PbBr2 (lead bromide) (space group Cmce, orthorhombic), sheet, layer count 2
functional: LDA
theoretical VBM–CBM gap: 2.43 eV
expt.: bulk PbBr2 (Pnma): optical gap 3.93 eV (8 K, two-photon excitation spectroscopy)